Computed values

We ran PBEsol on TiCaBaO4 (I4mm) (+0.8% biaxial strain in the (100) plane) and found that its length of lattice vector c is 12.79 angstrom, its calculated density is 4.902 g/cm^3, its mean distance to the closest neighbouring atom is 2.121 angstrom, its shortest Ba nearest-neighbour distance is 2.518 angstrom, its maximum first-shell Ba–neighbour separation r_max is 2.815 angstrom and its lattice strain Δd/d_0 of the (100) planes is -0.464 %.
We ran PBEsol on matlockite (PbFCl) (-2% biaxial strain in the (100) plane) and found that its length of lattice vector c is 7.050 angstrom, its calculated density is 7.437 g/cm^3, its mean distance to the closest neighbouring atom is 2.675 angstrom, its shortest Cl nearest-neighbour distance is 3.054 angstrom, its maximum first-shell Cl–neighbour separation r_max is 3.546 angstrom and its lattice strain Δd/d_0 of the (100) planes is 2.185 %. Experiment gives unstrained PbFCl (matlockite, P4/nmm) a = 4.106, c = 7.23 Å (299 K, X-ray diffraction) and a density of 7.16 g/cm³ (calculated from measured cell, X-ray cell).
We ran PBEsol on tetragonal PbTiO3 (P4mm) (+1.5% uniaxial strain along [001]) (remark: doubtful) and found that its length of lattice vector c is 4.321 angstrom. When unstrained PbTiO3 (tetragonal, P4mm) is measured, a = 3.904, c = 4.151 Å.
We ran PBE on ordered ZnTe0.5Se0.5 (P-4m2) (-0.5% biaxial strain in the (100) plane) and found that its length of lattice vector c is 5.910 angstrom, its calculated density is 5.327 g/cm^3, its mean distance to the closest neighbouring atom is 2.545 angstrom, its shortest Se nearest-neighbour distance is 2.513 angstrom, its maximum first-shell Se–neighbour separation r_max is 2.519 angstrom and its lattice strain Δd/d_0 of the (100) planes is 0.374 %.
When VFe2Co (P4/mmm) (+1.5% uniaxial strain along [100]) is calculated with PBEsol (remark: doubtful), the length of lattice vector c is 5.413 angstrom, the calculated density is 8.219 g/cm^3, the mean distance to the closest neighbouring atom is 2.442 angstrom, the shortest Co nearest-neighbour distance is 2.444 angstrom, the maximum first-shell Co–neighbour separation r_max is 2.906 angstrom and the ⟨ε_⊥⟩ is -0.538 %.
We ran r2SCAN on tetragonal VLaO4 (+3% biaxial strain in the (100) plane) and found that its length of lattice vector c is 6.746 angstrom, its calculated density is 4.434 g/cm^3, its mean distance to the closest neighbouring atom is 1.843 angstrom, its shortest La nearest-neighbour distance is 2.429 angstrom, its maximum first-shell La–neighbour separation r_max is 2.637 angstrom and its lattice strain Δd/d_0 of the (100) planes is -1.713 %. When unstrained VLaO4 (I41/amd) is measured, a = 7.457, c = 6.548 Å (powder).
When ordered CuIn0.5Al0.5O2 (P-3m1) (+2% biaxial strain in the (10-10) plane) is calculated with PBEsol, the length of lattice vector c is 11.74 angstrom, the calculated density is 5.768 g/cm^3, the mean distance to the closest neighbouring atom is 1.910 angstrom, the shortest Al nearest-neighbour distance is 1.958 angstrom, the maximum first-shell Al–neighbour separation r_max is 2.023 angstrom and the lattice strain Δd/d_0 of the (10-10) planes is -1.842 %.
We ran r2SCAN on ordered Ba0.5Sr0.5TiO3 (P4/mmm) (-2.4% uniaxial strain along [100]) and found that its length of lattice vector c is 3.974 angstrom, its calculated density is 5.681 g/cm^3, its mean distance to the closest neighbouring atom is 2.117 angstrom, its shortest Ba nearest-neighbour distance is 2.728 angstrom, its maximum first-shell Ba–neighbour separation r_max is 2.810 angstrom and its ⟨ε_⊥⟩ is 0.576 %.
We ran PBEsol on Pb4Pt (P4/nbm) (-0.75% biaxial strain in the (100) plane) and found that its length of lattice vector c is 5.839 angstrom, its calculated density is 12.91 g/cm^3, its mean distance to the closest neighbouring atom is 2.891 angstrom, its shortest Pb nearest-neighbour distance is 2.891 angstrom, its maximum first-shell Pb–neighbour separation r_max is 3.747 angstrom and its lattice strain Δd/d_0 of the (100) planes is 0.827 %. Experiment gives unstrained Pb4Pt (P4/nbm) a = 6.695, c = 6.009 Å (X-ray diffraction).
We ran PBEsol on ordered Zn0.5Hg0.5Se0.5Te0.5 (R3m) (-4.5% biaxial strain in the (10-10) plane) and found that its length of lattice vector c is 20.38 angstrom, its calculated density is 7.227 g/cm^3, its mean distance to the closest neighbouring atom is 2.544 angstrom, its shortest Zn nearest-neighbour distance is 2.499 angstrom, its maximum first-shell Zn–neighbour separation r_max is 2.623 angstrom and its lattice strain Δd/d_0 of the (10-10) planes is 5.027 %.
When Ga2SbAs (P-4m2) (-1.5% biaxial strain in the (100) plane) is calculated with LDA, the length of lattice vector c is 17.20 angstrom, the calculated density is 5.723 g/cm^3, the mean distance to the closest neighbouring atom is 2.497 angstrom, the shortest As nearest-neighbour distance is 2.445 angstrom, the maximum first-shell As–neighbour separation r_max is 2.468 angstrom and the lattice strain Δd/d_0 of the (100) planes is 0.981 %.
When Sr2CaTi2O7 (I4mm) (+1.5% biaxial strain in the (100) plane) is calculated with PBE, the length of lattice vector c is 20.46 angstrom, the calculated density is 4.440 g/cm^3, the mean distance to the closest neighbouring atom is 2.112 angstrom, the shortest Ca nearest-neighbour distance is 2.429 angstrom, the maximum first-shell Ca–neighbour separation r_max is 2.790 angstrom and the lattice strain Δd/d_0 of the (100) planes is -0.860 %.
When PtKS6I (P312) (-0.75% biaxial strain in the (10-10) plane) is calculated with PBEsol, the length of lattice vector c is 7.340 angstrom, the calculated density is 3.835 g/cm^3, the mean distance to the closest neighbouring atom is 2.452 angstrom, the shortest Pt nearest-neighbour distance is 2.343 angstrom, the maximum first-shell Pt–neighbour separation r_max is 2.346 angstrom and the lattice strain Δd/d_0 of the (10-10) planes is 0.631 %.
We ran PBE on MgZn5O6 (P-4m2) (-1.5% uniaxial strain along [100]) and found that its length of lattice vector c is 13.97 angstrom, its calculated density is 5.045 g/cm^3, its mean distance to the closest neighbouring atom is 1.995 angstrom, its shortest Zn nearest-neighbour distance is 1.998 angstrom, its maximum first-shell Zn–neighbour separation r_max is 2.004 angstrom and its ⟨ε_⊥⟩ is 0.514 %.
We ran PBE on NaLiI6O16 (P-4) (-0.8% biaxial strain in the (100) plane) and found that its length of lattice vector c is 5.981 angstrom.
When scheelite-type ZrSiO4 (-2% biaxial strain in the (100) plane) is calculated with PBEsol, the length of lattice vector c is 10.25 angstrom, the calculated density is 5.306 g/cm^3, the mean distance to the closest neighbouring atom is 1.734 angstrom, the shortest O nearest-neighbour distance is 1.650 angstrom, the maximum first-shell O–neighbour separation r_max is 1.657 angstrom and the lattice strain Δd/d_0 of the (100) planes is 1.679 %. Experiment gives unstrained ZrSiO4 (scheelite type, I41/a) a density of 5.19 g/cm³. Experiment gives unstrained ZrSiO4 (scheelite, I41/a) c = 10.45 Å.
When Mg2CaSb2 (P-3m1) (-1.2% biaxial strain in the (10-10) plane) is calculated with PBEsol, the length of lattice vector c is 7.364 angstrom, the calculated density is 4.040 g/cm^3, the mean distance to the closest neighbouring atom is 2.901 angstrom, the shortest Ca nearest-neighbour distance is 3.195 angstrom, the maximum first-shell Ca–neighbour separation r_max is 3.222 angstrom and the lattice strain Δd/d_0 of the (10-10) planes is 0.780 %. Experiment gives unstrained Mg2CaSb2 (Al2CaSi2 type, P-3m1) a = 4.66, c = 7.58 Å (X-ray diffraction) and a density of 3.95 g/cm³ (direct density measurement).
When FeCo2Ni (P4/mmm) (-0.5% biaxial strain in the (100) plane) is calculated with PBEsol, the length of lattice vector c is 3.486 angstrom, the calculated density is 9.167 g/cm^3, the mean distance to the closest neighbouring atom is 2.454 angstrom, the shortest Co nearest-neighbour distance is 2.454 angstrom, the maximum first-shell Co–neighbour separation r_max is 2.468 angstrom and the lattice strain Δd/d_0 of the (100) planes is 0.633 %.
We ran PBEsol on ZrNbO4 (R-3m) (-0.75% uniaxial strain along [11-20]) and found that its length of lattice vector c is 17.31 angstrom, its calculated density is 6.569 g/cm^3, its mean distance to the closest neighbouring atom is 2.145 angstrom, its shortest Nb nearest-neighbour distance is 2.132 angstrom, its maximum first-shell Nb–neighbour separation r_max is 2.157 angstrom and its ⟨ε_⊥⟩ is 0.312 %.
When IrCo2 (I4/mmm) is calculated with PBE (remark: not the ground state; doubtful), the length of lattice vector c is 10.59 angstrom.
We ran PBEsol on CuTa (C2/m) (-1.5% uniaxial strain along [100]) (remark: doubtful) and found that its length of lattice vector c is 6.676 angstrom, its shortest Ta nearest-neighbour distance is 2.502 angstrom and its maximum first-shell Ta–neighbour separation r_max is 3.101 angstrom.
We ran PBEsol on ordered Na0.5Li0.5NbO3 (R3) (+1.5% biaxial strain in the (11-20) plane) and found that its length of lattice vector c is 14.01 angstrom, its calculated density is 4.469 g/cm^3, its mean distance to the closest neighbouring atom is 1.953 angstrom, its shortest Nb nearest-neighbour distance is 1.873 angstrom, its maximum first-shell Nb–neighbour separation r_max is 2.168 angstrom and its lattice strain Δd/d_0 of the (11-20) planes is -0.891 %.
We ran PBEsol on WGe2 (I4/mmm) (+1% biaxial strain in the (100) plane) and found that its length of lattice vector c is 8.278 angstrom, its calculated density is 12.04 g/cm^3, its mean distance to the closest neighbouring atom is 2.691 angstrom, its shortest W nearest-neighbour distance is 2.700 angstrom, its maximum first-shell W–neighbour separation r_max is 2.795 angstrom and its lattice strain Δd/d_0 of the (100) planes is -0.657 %. As measured, unstrained WGe2 (I4/mmm) has a = 3.32, c = 8.192 Å (powder, diffraction). As measured, unstrained WGe2 (MoSi2 type, I4/mmm) has a density of 12.1 g/cm³ (X-ray density, Ge-rich limit of homogeneity range, X-ray powder diffraction).
When SmLaSb2Te2 (P4mm) (-1.5% biaxial strain in the (100) plane) is calculated with PBEsol, the length of lattice vector c is 9.161 angstrom, the calculated density is 7.597 g/cm^3, the mean distance to the closest neighbouring atom is 3.132 angstrom, the shortest La nearest-neighbour distance is 3.177 angstrom, the maximum first-shell La–neighbour separation r_max is 3.393 angstrom and the lattice strain Δd/d_0 of the (100) planes is 1.299 %.
When Cu5Ni (P4/mmm) (+1% uniaxial strain along [100]) is calculated with PBEsol, the length of lattice vector c is 10.54 angstrom, the calculated density is 9.310 g/cm^3, the mean distance to the closest neighbouring atom is 2.492 angstrom, the shortest Ni nearest-neighbour distance is 2.471 angstrom, the maximum first-shell Ni–neighbour separation r_max is 2.535 angstrom and the ⟨ε_⊥⟩ is -0.351 %.
When Ba3RhNbO7 (I4mm) (-1.2% biaxial strain in the (100) plane) is calculated with PBEsol, the length of lattice vector c is 21.06 angstrom, the calculated density is 6.897 g/cm^3, the mean distance to the closest neighbouring atom is 2.151 angstrom, the shortest O nearest-neighbour distance is 1.918 angstrom, the maximum first-shell O–neighbour separation r_max is 2.055 angstrom and the lattice strain Δd/d_0 of the (100) planes is 0.846 %.
We ran PBE on Al5In2 (R-3m) (-1.2% uniaxial strain along [11-20]) and found that its length of lattice vector c is 51.33 angstrom, its calculated density is 4.356 g/cm^3, its mean distance to the closest neighbouring atom is 2.871 angstrom, its shortest In nearest-neighbour distance is 3.014 angstrom, its maximum first-shell In–neighbour separation r_max is 3.275 angstrom and its ⟨ε_⊥⟩ is 0.731 %.
When NbN (I41md) (-1% biaxial strain in the (100) plane) is calculated with PBE, the length of lattice vector c is 10.23 angstrom, the calculated density is 8.246 g/cm^3, the mean distance to the closest neighbouring atom is 2.216 angstrom, the shortest N nearest-neighbour distance is 2.216 angstrom, the maximum first-shell N–neighbour separation r_max is 2.258 angstrom and the lattice strain Δd/d_0 of the (100) planes is 0.427 %. Experiment gives unstrained NbN (B1 (NaCl), Fm-3m) a density of 8.43 g/cm³.
When Tl2CrMnCl6 (P4/mmm) (-1% uniaxial strain along [100]) is calculated with PBE, the length of lattice vector c is 9.989 angstrom, the calculated density is 4.810 g/cm^3, the mean distance to the closest neighbouring atom is 2.685 angstrom, the shortest Tl nearest-neighbour distance is 3.475 angstrom, the maximum first-shell Tl–neighbour separation r_max is 3.606 angstrom and the ⟨ε_⊥⟩ is 0.270 %.
We ran PBEsol on ζ-Nb4C3 (-0.5% uniaxial strain along [11-20]) (remark: doubtful: the cells may differ in a second way, such as a distortion that only some of them made, so their differences needn't come from the stated change) and found that its length of lattice vector c is 30.43 angstrom, its calculated density is 7.928 g/cm^3, its mean distance to the closest neighbouring atom is 2.176 angstrom, its shortest Nb nearest-neighbour distance is 2.144 angstrom, its maximum first-shell Nb–neighbour separation r_max is 2.239 angstrom and its ⟨ε_⊥⟩ is 0.171 %. Measurements on unstrained Nb4C3 (laitakarite type, R-3m) find a = 3.14, c = 30.1 Å.
We ran r2SCAN on rhodochrosite (MnCO3) (R-3c) (-1.5% biaxial strain in the (10-10) plane) and found that its length of lattice vector c is 15.28 angstrom, its calculated density is 3.805 g/cm^3, its mean distance to the closest neighbouring atom is 1.463 angstrom, its shortest C nearest-neighbour distance is 1.290 angstrom, its maximum first-shell C–neighbour separation r_max is 1.291 angstrom and its lattice strain Δd/d_0 of the (10-10) planes is 1.281 %. As measured, unstrained MnCO3 (rhodochrosite, R-3c) has a = 4.768, c = 15.635 Å (single crystal, X-ray diffraction) and a density of 3.633 g/cm³ (294.3 K).
When AlBi3O6 (Cm) is calculated with PBE (remark: doubtful), the length of lattice vector c is 7.452 angstrom.